Simulation summary

LDA gives hexagonal indium(II) sulfide (P63/mmc) (under an applied pressure of 8 GPa) a calculated smallest direct gap of 0.985 eV. Experimentally, InS (Pnnm) at ambient pressure has a smallest direct gap of 2.44 eV (single crystal, 300 K, optical measurements). LDA gives In3AlN3As (Pm) (-1.2% biaxial strain in the (100) plane) a volume of 16 Å³/atom. HSE06 predicts that hexagonal Nb3MnSi2Sn2 (P-6m2) has a calculated band gap of 0.0 eV. optPBE-vdW gives rhombohedral Sb2Se2Te (R3m) a formation energy of -0.2 eV/atom. HLE16 gives delafossite copper indium oxide (R-3m) (remark: doubtful) a hole mass (harmonic mean over directions) of 3.586 m_e. r²SCAN predicts that monoclinic Sn3Pb2O8 (C2/m) has a mean distance from the Pb site to its 6 nearest neighbours of 2.678 Å. PBEsol predicts that rhombohedral rubidium azide (R-3m) has a calculated band gap of 4.1 eV. WC predicts that monoclinic CuMgF6 (C2/m) (remark: doubtful: it includes the strain energy of another functional's geometry) has a formation energy of -1.9 eV/atom. OFR2 gives tetragonal SnCs2Cl4I2 (I4/mmm) a volume of 34 Å³/atom. PBEsol predicts that rhombohedral lutetium oxide fluoride (R-3m) (cell parameters taken from DyOF) has a bulk modulus of 109 GPa. HSE06+D3(BJ) predicts that monoclinic P4Se2S3 (C2/c) (cell parameters taken from As4Se2S3) has a calculated band gap of 1.4 eV. rev-vdW-DF2 gives WCu4 (I4/m) (remark: doubtful: it includes the strain energy of another functional's geometry) a formation energy of 0.4 eV/atom. PBEsol gives cubic Si3Ge5 (P-43m) a formation energy of 0.0 eV/atom. AM05 predicts that Rh2AgCu3 (P4/mmm) has a density of states within about 0.2 eV of the Fermi level of 1.197 states/eV per atom, a spin polarisation near the Fermi level of -16.96 % and a largest spin moment on one atom of 0.384 μB. HSE06 gives tetragonal ZnNi3Y2Ge4 (P-4m2) (under an applied pressure of 8 GPa) a density of states within about 0.2 eV of the Fermi level of 0.251 states/eV per atom. r²SCAN predicts that monoclinic ZnPb4SeTe4 (Cm) (remark: without LO-TO splitting) has a highest zone-center phonon of 177 cm-1. PBEsol predicts that GeMn2F6 (P-31m) (remark: doubtful) has a hole mass (harmonic mean over directions) of 3.556 m_e. PBEsol predicts that rhombohedral Al4Pt2Ti (R-3m) (biaxial ε_∥ = +1.5%, (11-20) plane) has a volume of 16 Å³/atom. PBEsol predicts that monoclinic AuPtF4 (C2/m) (remark: doubtful) has a density of states within about 0.2 eV of the Fermi level of 0.872 states/eV per atom. PET-OMat-S+D3(BJ) (machine-learned potential) gives tetragonal C2ZnN2 (I-42d) a volume of 21 Å³/atom. PET-OMat-S (machine-learned potential) gives rhombohedral InAu5 (R32) a formation energy of -0.1 eV/atom. HSE12s predicts that trigonal Pb3Cl2Br4 (P-3m1) has a calculated smallest direct gap of 3.598 eV and a median energy of the optical transitions of 6.522 eV. PBEsol gives tetragonal TiSn2O4 (P42/mbc) (biaxial ε_∥ = +4.5%, (001) plane) a hole mass (harmonic mean over directions) of 0.897 m_e, an energy relative to the unstrained cell of 23.95 meV/atom and a mean in-plane stress, positive in tension of 5.409 GPa. PBEsol predicts that MgSc3Rh3Zn2 (Amm2) has a calculated band gap of 0.0 eV.